Simulation summary

- germanium grown at 700 °C with gallium and tin doping concentrations of 10^20.05 and 10^20 cm⁻³: HSE (25% exact exchange in Si, 33% in Ge) defect energies with mass action log10 of the holes per cm³ 20.05
- barium manganese trioxide (BaMnO$_{3}$) (space group P4mm): r²SCAN+U energy of formation -2.4 eV per atom
- MAX-phase Ti$_{2}$GaN, interstitial helium atom ($\mathrm{He_{i}}$): DFT (r2SCAN) binding energy of one added He atom -2.68 eV, volume that one added He atom takes up 5.7 Å³, change of the cell's net moment with one He atom added 0.00 μB
- NaCl-type thorium nitride (100): r²SCAN+rVV10 surface energy 1.5 J/m²
- TaAu$_{2}$ (space group P4/nmm): DFT (r2SCAN) net moment 0.0 μB per atom
- Ac$_{2}$Ni$_{2}$Hg (space group Cmmm): r²SCAN+rVV10 energy of formation -0.4 eV per atom
- Pt$_{5}$SiSb$_{2}$ (111) (space group I4/mcm): DFT (r2SCAN) (remark: perhaps lowered by a distortion) surface energy 0.3 J/m²
- BaAu$_{2}$ (space group P6/mmm): DFT (PBE) volume 29 Å³ per atom [experiment: volume 27.44 Å³/atom (diffraction)]
- lithium metaantimonate (LiSbO$_{3}$) (space group C2/m): DFT (r2SCAN) net moment 0.0 μB per atom
- Li2ZnIn2O5 (space group Cm): DFT (r2SCAN) energy above competing phases 32 meV/atom
- Hf$_{2}$Tl$_{2}$S (space group P$\bar{3}$m1): DFT (r2SCAN) density 12.18 g/cm³, cohesive energy 4.39 eV/atom, states at Fermi level 0.481 per eV per atom
- Ba2SeS (space group R-3m): the study of doping limits (r²SCAN, against HSE06's band edges) p-type doping limit above the valence-band top -0.15 eV, n-type doping limit below the conduction-band bottom -1.50 eV
- K$_{2}$ZnSiO$_{4}$ (space group I$\bar{4}$), neutral zinc vacancy defect (VZn): DFT (r2SCAN) change of the net moment by a vacancy 2 μB
- cadmium dichloride (CdCl$_{2}$) (space group I$\bar{4}$2d): r²SCAN+rVV10 volume 28 Å³ per atom [experiment: CdCl2 (R-3m): volume 24.94 Å³/atom (diffraction)]
- cadmium gallium sulfide (CdGa$_{2}$S$_{4}$) (space group I$\bar{4}$), (102) slab: r²SCAN+rVV10 semilocal ionisation energy 6.98 eV, semilocal electron affinity 4.15 eV
- Ru: the Ru(0001) surface with 1 C, 2 N and 2 H added, structure ae49a4: PBEsol energy from the start -3.88 eV